DFT results

Compound & Space group & System & Method & Remark & Result & measured \\
\hline
Sr2CuInO3Se & P4/nmm & on the lattice of Sr2CuInO3S & MACE-MPA-0 (machine-learned potential) & without LO-TO splitting & highest-frequency Γ mode without LO–TO splitting 615 cm-1 & - \\
Bi$_{3}$SbS$_{4}$Br$_{4}$ & P1, no. 1 & +1.2% biaxial strain in the (100) plane & SevenNet-0+D3(BJ) (machine-learned potential) & - & lowest optical phonon frequency at Γ (imaginary shown as negative) 28.94 cm-1 & - \\
AlSe & C2/m, no. 12 & - & RS-DDH & - & computed band gap E$_{g}$ 2.20 eV & - \\
YTeI & Pmmn & - & optB88-vdW & - & lowest optical phonon frequency at Γ (imaginary shown as negative) 41.64 cm-1 & - \\
ZrPtGa & P6$_{3}$/mmc, no. 194 & - & HSE06 hybrid DFT & without LO-TO splitting & highest-frequency Γ mode without LO–TO splitting 252 cm-1 & - \\
Ga$_{3}$P$_{2}$Sb & I-4m2, no. 119 & +2.4% biaxial strain in the (001) plane & DFT (PBEsol) & - & computed band gap E$_{g}$ 0.35 eV & Ga3P2Sb (alloy, F-43m): band gap = 1.65 eV (film) \\
Ag2CdGeS4 & I-4 & - & vdW-DF2 & - & enthalpy of formation -0.50 eV atom⁻¹ & - \\
Cu$_{3}$PSe$_{4}$ & P-43m, no. 215 & - & DFT-LDA & - & enthalpy of formation -0.12 eV atom⁻¹ & - \\
Mg$_{3}$Zr$_{2}$TiN$_{6}$ & C2/m, no. 12 & - & HSE06 hybrid DFT & - & volume per atom 10.8 Å3/atom & - \\
MgZrIrTl & F-43m, no. 216 & - & r2SCAN meta-GGA & - & orientationally averaged effective hole mass (harmonic average) 0.475 m0 & - \\
KLaO$_{2}$ & P6$_{3}$/mmc, no. 194 & - & PBE0 & - & lowest optical phonon frequency at Γ (imaginary shown as negative) 34.58 cm-1 & - \\
ScPdSn & F-43m, no. 216 & on the lattice of ScNiSn & r²SCAN+rVV10 & - & average DOS within approximately ±0.2 eV of the Fermi level 0.811 states/eV per atom; average electron speed at the Fermi level 3.835 10⁵ m/s; intraband plasma frequency ω$_{p}$ (isotropic average) 4.625 eV; directionally averaged resistivity–mean free path product 10.72 10⁻¹⁶ Ω m² & - \\
In$_{3}$AlNP$_{3}$ & Cm, no. 8 & - & PET-OMat-S (machine-learned potential) & - & volume per atom 21.7 Å3/atom & - \\
AuAlS$_{2}$ & R-3m, no. 166 & - & MACE-MPA-0+D3(BJ) (machine-learned potential) & - & G$_{VRH}$ 29.28 GPa; E$_{Hill}$ 78.73 GPa; elastic stiffness constant C$_{11}$ 105.0 GPa; elastic stiffness constant C$_{12}$ 46.39 GPa; elastic stiffness constant C$_{13}$ 56.73 GPa; elastic stiffness constant C$_{33}$ 320.1 GPa & - \\
FrAgHgS$_{2}$ & I-4m2, no. 119 & - & DFT (PBEsol) & - & enthalpy of formation -0.48 eV atom⁻¹ & - \\
SrGaAlTe$_{4}$ & P4/nbm, no. 125 & on the lattice of BaGaAlTe4 & DFT (PBEsol) & without LO-TO splitting & highest-frequency Γ mode without LO–TO splitting 314 cm-1 & - \\
CuZnVO$_{4}$ & Cmcm, no. 63 & - & r2SCAN meta-GGA & - & total (electronic + ionic) dielectric constant 17.5 & - \\
Mn$_{3}$PtAs & P-4m2, no. 115 & - & HSE06 hybrid DFT & - & enthalpy of formation -0.18 eV atom⁻¹ & - \\
In$_{3}$GaAs$_{3}$Sb & R3m, no. 160 & - & r2SCAN meta-GGA & - & lattice parameter a 4.325 angstrom; c-axis length 42.35 angstrom; crystallographic density D$_{x}$ 5.524 g/cm^3; mean NN distance 2.599 angstrom & - \\
CsSnGaCl6 & P312 & - & N12-SX & - & computed band gap E$_{g}$ 3.93 eV & - \\
NbMo$_{3}$Pd$_{8}$ & C2/m, no. 12 & - & r2SCAN meta-GGA & - & enthalpy of formation -0.19 eV atom⁻¹ & - \\
Ta$_{3}$AlC & Cmcm, no. 63 & on the lattice of Ta3GaC & PET-OMAD-S (machine-learned potential) & - & lowest optical phonon frequency at Γ (imaginary shown as negative) 89.59 cm-1 & - \\
1T-NbTe$_{2}$ & - & at 0.5 GPa & r²SCAN+D3(BJ) & - & dilatation ΔV/V -1.461 % & - \\
PbBiVO$_{5}$ & P-1, no. 2 & -1.5% uniaxial strain along [001], other dimensions held & r2SCAN meta-GGA & without LO-TO splitting & highest-frequency Γ mode without LO–TO splitting 866 cm-1 & - \\